Pb4Cd3SnSe8 [Pm], neutral Cd vacancy (site 3 of 3), 32-atom cell
functional: HSE06
calculated maximum bandgap in the neighbourhood of the Fermi energy: 0.575 eV

Rb2SeF4Br2 [I4/mmm, tetragonal], Ba_Rb, 1 in 8
functional: LDA
calculated maximum bandgap in the neighbourhood of the Fermi energy: 1.523 eV
calculated ε(lowest unoccupied) − ε(highest occupied): 0.000 eV

Sn2As2Te5 [P-3m1]
functional: rVV10
calculated maximum bandgap in the neighbourhood of the Fermi energy: 0.216 eV
calculated ε(lowest unoccupied) − ε(highest occupied): 0.216 eV

AgCu2VSe4 [P-42m], neutral Ag vacancy, 32-atom cell
functional: GGA-PBEsol
calculated maximum bandgap in the neighbourhood of the Fermi energy: 0.753 eV
calculated ε(lowest unoccupied) − ε(highest occupied): 0.000 eV

Sb2S3 [P-1], Se substituting for S (site 1 of 6), 1 in 24
functional: LDA
calculated maximum bandgap in the neighbourhood of the Fermi energy: 1.646 eV
calculated ε(lowest unoccupied) − ε(highest occupied): 1.646 eV
experiment: undoped Sb2S3 (orthorhombic, Pnma): band gap 1.72 eV (298 K, direct)

Zn4Cd2MgS7 [Cm, monoclinic]
functional: HSE06
calculated maximum bandgap in the neighbourhood of the Fermi energy: 2.967 eV
calculated ε(lowest unoccupied) − ε(highest occupied): 2.967 eV

zirconium germanate (ZrGeO4) [C2/c, monoclinic], Bi_Ge, 1 in 4
functional: HSE06
calculated maximum bandgap in the neighbourhood of the Fermi energy: 2.438 eV
calculated ε(lowest unoccupied) − ε(highest occupied): 0.948 eV
total magnetization of the cell: 1 μB
largest local magnetic moment (spin contribution): 0.208 μB

HgPb2S2I2 [C2/m, monoclinic]
functional: HSEsol
calculated maximum bandgap in the neighbourhood of the Fermi energy: 2.772 eV
calculated ε(lowest unoccupied) − ε(highest occupied): 2.772 eV

wurtzite-kesterite ZnAg2SiS4, Bi_S (site 4 of 4), 1 in 16
functional: r2SCAN0
calculated maximum bandgap in the neighbourhood of the Fermi energy: 1.997 eV
calculated ε(lowest unoccupied) − ε(highest occupied): 1.997 eV
total magnetization of the cell: 1 μB
largest local magnetic moment (spin contribution): 0.266 μB
experiment: undoped ZnAg2SiS4 (monoclinic, Pc): band gap 3.28 eV (direct)

AlMg2NaS4 [I-42m, tetragonal], Si_Al, 1 in 8
functional: DSH
calculated maximum bandgap in the neighbourhood of the Fermi energy: 3.875 eV
calculated ε(lowest unoccupied) − ε(highest occupied): 1.367 eV
total magnetization of the cell: 1 μB
largest local magnetic moment (spin contribution): 0.203 μB

LiLa2FeO6 [R-3]
functional: M05-2X
remark: not the ground state
calculated maximum bandgap in the neighbourhood of the Fermi energy: 4.250 eV
calculated ε(lowest unoccupied) − ε(highest occupied): 4.250 eV
largest local magnetic moment (spin contribution): 3.279 μB

germanium diselenide (GeSe2) [I-42d, tetragonal], Sn_Ge, 1 in 10
functional: HSE06
calculated maximum bandgap in the neighbourhood of the Fermi energy: 2.592 eV
calculated ε(lowest unoccupied) − ε(highest occupied): 2.592 eV
experiment: undoped GeSe2 (amorphous): optical gap 2.2 eV (optical absorption)

delafossite copper gallium oxide [R-3m, rhombohedral], Re_Ga, 14.3% Re
functional: r2SCAN+D3(BJ)-ATM
remark: doubtful: the run may have ended in a false, metastable or unconverged electronic or spin state
calculated maximum bandgap in the neighbourhood of the Fermi energy: 0.808 eV
calculated ε(lowest unoccupied) − ε(highest occupied): 0.000 eV
experiment: undoped CuGaO2 (R-3m): band gap 2.55 eV (powder, optical absorption)

RbCsC2 [Pnma, orthorhombic], neutral Va_C, 32-atom cell
functional: r²SCAN
calculated maximum bandgap in the neighbourhood of the Fermi energy: 0.924 eV
calculated ε(lowest unoccupied) − ε(highest occupied): 0.924 eV

ZnCdMg2O4 [I-42m, tetragonal], Ag_Cd, 1 in 8
functional: GGA-PBEsol
calculated maximum bandgap in the neighbourhood of the Fermi energy: 1.000 eV
calculated ε(lowest unoccupied) − ε(highest occupied): 0.000 eV

Pb7S3Se2Te2 [P1, triclinic], Cl_Se (site 1 of 2), 1 in 4
functional: LDA
calculated maximum bandgap in the neighbourhood of the Fermi energy: 0.289 eV
calculated ε(lowest unoccupied) − ε(highest occupied): 0.000 eV